According to r2SCAN, the (11-20) surface of Mg3SSe2 [P3m1] (6.2 Å film) has a calculated E_g^dir of 3.327 eV.

In the lab, AlN (F-43m) shows a smallest direct gap of 5.93 eV (film, spectroscopic ellipsometry). According to HSE06, a (0 0 1)-oriented surface of rock salt aluminum nitride (6.1 Å thick film) has a calculated E_g^dir of 4.243 eV.